crystal	symmetry	system	measured	theory	mean atomic volume [A^3/atom]
Sr2PbSe3	P-3m1	-	-	DFT-PBEsol	29
tetragonal RbAgC2	P4/mmm, no. 123	-	-	DFT-HSE06	28
orthorhombic Ba2Tl2O5	Ima2, no. 46	(001) biaxial strain, ε = +2.4%	unstrained Ba2Tl2O5 (Pnma): volume 18.17 Å³/atom (diffraction)	DFT-r2SCAN	19
orthorhombic Ca2C3	Pnnm, no. 58	-	-	DFT-PBEsol	17
trigonal ZnBeAsH	P3m1, no. 156	-	-	DFT-r2SCAN	13
rhombohedral Mg4ZnS3Se2	R3m, no. 160	(0001) biaxial strain, ε = +1%	-	vdW-DF-cx	24
cubic YZn5	F-43m, no. 216	-	YZn5 (P6/mmm): volume 17.00 Å³/atom (diffraction)	DFT-PBEsol	17
rhombohedral BaSiF	R-3m, no. 166	-	-	DFT-PBEsol	22
LaNiC2	Amm2	-	-	DFT-r2SCAN	14
orthorhombic In2GaAl2As5	Imm2, no. 44	-	-	DFT-r2SCAN	25
GaVO4	I41/amd	at 6 GPa	-	DFT-r2SCAN	10
Sr3ZnGe3Si2	P-62m	-	-	MACE-MPA-0 (machine-learned potential)	24
La3SbBiAs	C2/c	at 1 GPa	-	GAM	35
tetragonal Au2ZnSnS4	I-42m, no. 121	-	-	DFT-PBEsol	22
tetragonal AgGa3	P4/mmm, no. 123	-	-	TM	17
monoclinic HfSn2S4Se2	Cm, no. 8	(001) biaxial strain, ε = +2.4%	-	rVV10	25
monoclinic IrN2	P2_1/c, no. 14	-	-	HISS	9
LaPdMnGe2	I-4m2	-	-	DFT-PBEsol	19
rhombohedral BaTiO3	R-3, no. 148	-	BaTiO3 (R3m): volume 12.85 Å³/atom (diffraction)	DFT-PBEsol	14
orthorhombic Mn4GaAl	Cmmm, no. 65	-	-	r2SCAN+rVV10	11
α-quartz GeO2	P3_121, no. 152	(0001) biaxial strain, ε = -3%	unstrained GeO2 (P3121): volume 13.54 Å³/atom (298 K, diffraction)	DFT-HSE06	13
trigonal Be3HgS3Se	P3m1, no. 156	-	-	B3LYP	18
tetragonal In2Ga2AlAs5	I-4m2, no. 119	(001) biaxial strain, ε = -0.8%	-	DFT-r2SCAN	25
orthorhombic BaCaMgTe3	Cmcm, no. 63	-	-	DFT-r2SCAN	35
rhombohedral ZrNBr	R-3m, no. 166	-	ZrNBr (Pmmn): volume 21.37 Å³/atom (diffraction)	CHGNet 0.3.0+D3(BJ) (machine-learned potential)	19
rhombohedral Y3Lu3WO12	R3, no. 146	-	-	PET-OMAD-S (machine-learned potential)	13
ScTiZr6Cu4	I4mm	-2.4% biaxial strain in the (001) plane	-	DFT-HSE06	19
Zr2AuGa	Pmmm	-	-	HISS+SOC	19
hexagonal YHBr2	P6_3/mmc, no. 194	-	-	r2SCAN+D3(BJ)	22
monoclinic InAl4Sb2P3	Cm, no. 8	-	-	DFT-PBEsol	24
orthorhombic GaAl4N5	Imm2, no. 44	-	-	DFT-PBEsol	11
rhombohedral Al7P2As3Sb2	R3m, no. 160	-	-	DFT-HSE06	24